Simulation summary

| crystal | symmetry | case | functional | remark | result | measured |
|---|---|---|---|---|---|---|
| HfZrTa2O9 | Pm, No. 6 | - | HSE06 | - | theoretical smallest valence-to-conduction band separation at the same k-point 4.63 eV; D_calc 7.10 g/cm3; energy above the convex hull of competing phases 12 meV per atom | - |
| Fe5RuBe4Si6 | I4/mmm, No. 139 | - | r²SCAN | - | compression modulus 232 GPa | - |
| Hg3Te2I2 | I213, No. 199 | - | r2SCAN+rVV10 | - | magnetic moment 0.00 μB/atom | - |
| BaMgSi | P4/nmm, No. 129 | - | r2SCAN+rVV10 | - | magnetic moment 0.00 μB/atom | - |
| Zn3(PO4)2 | R3 | - | r²SCAN | - | cell volume per atom 12.9 Å³/atom | Zn3(PO4)2 (C2/c): volume = 12.80 Å³/atom (diffraction) |
| MoBO3 | P6322, No. 182 | - | Boltzmann equation in r2SCAN+U | without scattering by spins | lattice thermal conductivity anisotropy κ_max/κ_min at 300 K (r2SCAN+U, BTE) 1.11; lattice thermal conductivity along the least conductive direction at 300 K (BTE, r2SCAN+U) 26.99 W/m-K; mean phonon thermal conductivity κ_ph at 300 K calculated using r2SCAN with a Hubbard U correction 27.9 W/m-K | - |
| YCrWO6 | P312 | - | r2SCAN, with HSE06's ε∞ | - | maximum zone-center phonon frequency with LO-TO splitting 805 1/cm; static birefringence Δn(0) 0.2 | - |
| Ca3Sc4O8 | R-3m | - | r²SCAN | - | D_calc 3.75 g/cm3; energy above the convex hull of competing phases 87 meV per atom; cohesive energy 6.36 eV/atom; density of states at the Fermi energy 0.24 per eV per atom | - |
| Mg3MoAs2S2 | P63/mmc | - | r²SCAN | - | cell volume per atom 17.8 Å³/atom | - |
| ZrSiTe | P4/nmm | - | r2SCAN+D4 | - | cell volume per atom 22.6 Å³/atom | volume = 21.66 Å³/atom (295 K, diffraction) |
| Ga2HfO5 | C2/m, No. 12 | - | HSE06 | - | theoretical E_g 4.96 eV | - |
| SrRh2O4 | P21/m, No. 11 | - | r²SCAN | - | ΔH_f -1.60 eV/atom | - |
| La3Mg2Nb3O14 | P1 | - | r²SCAN | - | cell volume per atom 13.2 Å³/atom | - |
| ScMgAl2 | P4/mmm, No. 123 | - | r2SCAN+rVV10 | - | ΔH_f -0.36 eV/atom | - |
| Hf2Zr6Ta2O21(100) surface | Ima2, No. 46 | - | r²SCAN | - | surface energy γ 1.61 J/m^2 | - |
| Nd2Zr3O9 | P-1, No. 2 | - | HSE06 | 4f levels left out | theoretical E_g 5.46 eV | - |
| MnGe2O6(010) surface | Pnnm, No. 58 | - | r²SCAN | - | surface energy γ 1.26 J/m^2 | - |
| FeAlF5 | C2/m, No. 12 | - | r2SCAN+U | - | largest site-resolved magnetic moment 3.42 Bohr magnetons; net magnetization 0.00 T; energy advantage of parallel spin alignment over the best alternative arrangement -1 meV per magnetic atom | - |
| Ga4Al5BiSb6As2 | P1, No. 1 | - | r²SCAN | - | theoretical E_g 1.12 eV | - |
| Sr8BiSb3Se2 | C2, No. 5 | - | r2SCAN+rVV10 | - | magnetic moment 0.00 μB/atom | - |
| Tc2Ru2C | P63/mmc, No. 194 | - | r²SCAN | - | G 193 GPa; elastic modulus 488 GPa | - |
| BeGaBO4 | R-3 | (0001) surface | r²SCAN | - | surface energy γ 1.19 J/m^2 | - |
| HfNb4C4N | I4/mmm, No. 139 | - | r²SCAN | - | G 198 GPa; elastic modulus 486 GPa | - |
| Mg2SiO4 | Cmc21, No. 36 | - | r²SCAN | - | magnetic moment 0.00 μB/atom | - |